Q: What does DFT (PBEsol) give for MgZnGe2O6 (#15)?
A: The shear modulus (Hill average) is 53.92 GPa, the Young's modulus (Hill average) is 137.8 GPa, the highest zone-centre vibration of the computed cell is 814.6 cm⁻¹, the energy of mixing from MgGeO3 and ZnGeO3 in the C2/c structure is -2.173 meV/atom, the Poisson's ratio (Hill average) is 0.277 and the longitudinal speed of sound in a polycrystal is 5.943 km/s.

Q: What does HSE06+D3(BJ) give for WMo2S2Se4 (Cm) (+2.4% uniaxial strain along [010], other dimensions held)?
A: The theoretical band gap is 1.30 eV.

In the lab, unstrained TaCo2Al (Fm-3m) shows an ordered moment of 0.75 μB (for Co).
Task: estimate the r2SCAN+SOC result for L21 TaCo2Al (-2.25% biaxial (001) strain at constant perpendicular cell length).
Answer: density of states within about 0.2 eV of the Fermi level 0.206 states/eV per atom, largest spin moment on one atom 1.130 μB and largest orbital moment on one atom, in size 0.044 μB

Task: estimate the DFT (r2SCAN) result for Ni5Al3 (#65) ((010) biaxial strain, ε = +1%).
Answer: lowest optical phonon at the zone centre (negative if imaginary) 120.4 cm⁻¹

Q: What does DFT (r2SCAN) give for Ga2Sc3N5 (R3m)?
A: The lowest optical phonon at the zone centre (negative if imaginary) is 57.68 cm⁻¹, the mean electronic relative permittivity is 6.152, the long-wavelength refractive index (mean over directions) is 2.480 and the birefringence (extraordinary less ordinary index) is -0.066.

Task: estimate the DFT (PBEsol) result for FeMg2 (#63) (remark: without LO-TO splitting).
Answer: highest zone-center phonon 321 cm⁻¹

Q: What does DFT (r2SCAN) give for ordered BeSe0.25Te0.75 (#115) (at 6 GPa)?
A: The lowest optical phonon at the zone centre (negative if imaginary) is 81.26 cm⁻¹, the mean lattice thermal conductivity at 300 K is 59.04 W/(m K), the lattice thermal conductivity across the c axis at 300 K is 64.35 W/(m K), the lattice thermal conductivity along the c axis at 300 K is 48.42 W/(m K) and the mean lattice thermal conductivity at 300 K with a single isotope of each element is 91.41 W/(m K).

Q: What does PBEsol+SOC give for CsZn4P2As (#123) (remark: doubtful: differences from other cells or methods may come from unequal k-meshes, smearings or other settings; without LO-TO splitting)?
A: The highest zone-center phonon is 307 cm⁻¹.